DFT results

Task: estimate the HSE06 hybrid DFT result for La5As4Bi [R-3m].
Answer: DOS near E_F (about ±0.2 eV) 0.102 states/eV per atom

Task: estimate the WC result for CaCd [Pnma].
Answer: DOS near E_F (about ±0.2 eV) 0.845 states/eV per atom

Task: estimate the rev-vdW-DF2 result for Ba2IrO4 [I4/mmm] (+2% (001) biaxial strain).
Answer: DOS near E_F (about ±0.2 eV) 0.608 states/eV per atom, E_strain 10.30 meV atom⁻¹ and mean in-plane stress σ_∥ (positive = tensile) 4.868 GPa

Q: What does DFT (PBEsol) give for MnNi5Al4 [P4/mmm]?
A: The DOS near E_F (about ±0.2 eV) is 0.501 states/eV per atom, the spin polarization near the Fermi level is -13.31 % and the largest atomic spin magnetic moment is 3.408 Bohr magnetons.

Task: estimate the DFT-LDA result for ZrTiGe [P-62m] (at 5 gigapascals).
Answer: DOS near E_F (about ±0.2 eV) 0.694 states/eV per atom

Q: What does HSE06 hybrid DFT give for CrIn [P4/nmm] (remark: not the ground state; doubtful)?
A: The DOS near E_F (about ±0.2 eV) is 0.693 states/eV per atom, the mean Fermi speed is 4.691 10⁵ m/s, the C11 is 206.8 GPa, the C12 is 68.90 GPa, the C13 is 43.10 GPa and the C33 is 89.88 GPa.

Task: estimate the DFT-LDA result for MnGa4 [Im-3m] (+2% (110) biaxial strain) (remark: not the ground state).
Answer: DOS near E_F (about ±0.2 eV) 0.582 states/eV per atom, spin polarization near the Fermi level 22.77 %, largest atomic spin magnetic moment 0.305 Bohr magnetons, E_strain 9.275 meV atom⁻¹ and mean in-plane stress σ_∥ (positive = tensile) 4.397 GPa
Measurements on unstrained MnGa4 (cubic PtHg4 type, Im-3m) find an ordered moment of 0.8 μB (for Mn, 1.5 K, neutron powder diffraction).

Q: What does mBEEF give for Sc5Co4In [P4/mmm] (remark: doubtful)?
A: The DOS near E_F (about ±0.2 eV) is 0.388 states/eV per atom and the spin polarization near the Fermi level is 12.71 %.

Task: estimate the DFT-LDA result for Cu2InGa4 [C2/m] (+3% biaxial strain in the (100) plane).
Answer: DOS near E_F (about ±0.2 eV) 0.347 states/eV per atom

Q: What does r2SCAN meta-GGA give for YNiGe [P6_3/mmc]?
A: The DOS near E_F (about ±0.2 eV) is 0.954 states/eV per atom.

Task: estimate the r2SCAN meta-GGA result for MgPdPtGe2 [I-4m2].
Answer: DOS near E_F (about ±0.2 eV) 0.393 states/eV per atom

Task: estimate the DFT-LDA result for Fe [Fm-3m] (+1.5% [111] uniaxial strain, lateral dimensions fixed).
Answer: DOS near E_F (about ±0.2 eV) 1.637 states/eV per atom and mean Fermi speed 3.726 10⁵ m/s